Calculated properties

1. Fe5Ge2 [Ibam], +2% biaxial strain in the (001) plane: r2SCAN (remark: doubtful: it relaxed to a cell whose proportions differ from the given one's by over 8%) atomic volume 13.1 A^3/atom
2. orthorhombic Hf1 Ru1 Ta6 [Pmmm]: PBEsol atomic volume 17.4 A^3/atom
3. orthorhombic Ag5 Au3 [Amm2]: PET-OMat-S (machine-learned potential) atomic volume 17.8 A^3/atom
4. Mn3Pd [Imm2]: PBEsol atomic volume 11.4 A^3/atom
5. rhombohedral Cr1 Fe5 Ni1 [R3m]: MACE-MPA-0 (machine-learned potential) atomic volume 11.6 A^3/atom
6. orthorhombic Al1 As2 In3 P2 [Cmm2]: HSE06 atomic volume 25.5 A^3/atom
7. β-dichromium nitride, -2.4% uniaxial deformation along [0001]: r2SCAN atomic volume 9.5 A^3/atom; vs experiment: unstrained Cr2N (P-31m): volume 9.97 Å³/atom (diffraction)
8. orthorhombic Hg1 Mg1 Te4 Zn2 [Aem2]: PET-OMAD-S+D3(BJ) (machine-learned potential) atomic volume 29.7 A^3/atom
9. monoclinic Cd1 I6 Mg2 [C2/m]: rev-vdW-DF2 atomic volume 35.0 A^3/atom
10. hexagonal Ba1 K1 Mo6 Se6 [P-6]: r2SCAN atomic volume 22.9 A^3/atom
11. orthorhombic Ag3 Ti2 [Cmcm]: PBEsol atomic volume 16.4 A^3/atom
12. monoclinic Mo3 S1 Se7 V1 [Pm]: rev-vdW-DF2 atomic volume 20.0 A^3/atom
13. La4FeCuCo2Ge8 [Cm], at 7.5 GPa: SevenNet-0 (machine-learned potential) atomic volume 18.4 A^3/atom
14. trigonal Ba1 Mo1 O6 Sb1 [P312]: r2SCAN atomic volume 15.7 A^3/atom
15. NiAs-type IrSb: PBEsol atomic volume 19.3 A^3/atom
16. orthorhombic Au2 Pb1 S4 Si1 [I222]: HSE06 atomic volume 25.3 A^3/atom
17. corundum-type vanadium sesquioxide [R-3c], +3% uniaxial deformation along [11-20]: r2SCAN atomic volume 10.1 A^3/atom; vs experiment: unstrained V2O3 (R-3c): volume 9.86 Å³/atom (diffraction)
18. rhombohedral Co1 Ta1 [R-3m]: r2SCAN atomic volume 14.9 A^3/atom
19. cubic ordered Cd0.5Zn0.5Pd [Fm-3m]: HSEsol atomic volume 15.2 A^3/atom
20. tetragonal Al4 Co1 Ir5 [P4/mmm], +1% (001) biaxial strain: LDA atomic volume 13.1 A^3/atom
21. triclinic C4 Cl4 S3 [P-1], +0.75% (001) biaxial strain: r2SCAN+D3(BJ) atomic volume 21.0 A^3/atom; vs experiment: unstrained C4 Cl4 S3 (P-1): volume 21.18 Å³/atom (180 K, diffraction)
22. hexagonal Cu1 Ge2 La2 Pd1 [P-6m2]: PET-OMat-S (machine-learned potential) atomic volume 22.8 A^3/atom
23. rhombohedral Pb7 Se3 Te4 [R-3m], -0.8% uniaxial deformation along [0001]: PET-OMAD-S (machine-learned potential) atomic volume 31.2 A^3/atom
24. triclinic Ga1 S1 Se1 [P-1]: LDA atomic volume 21.7 A^3/atom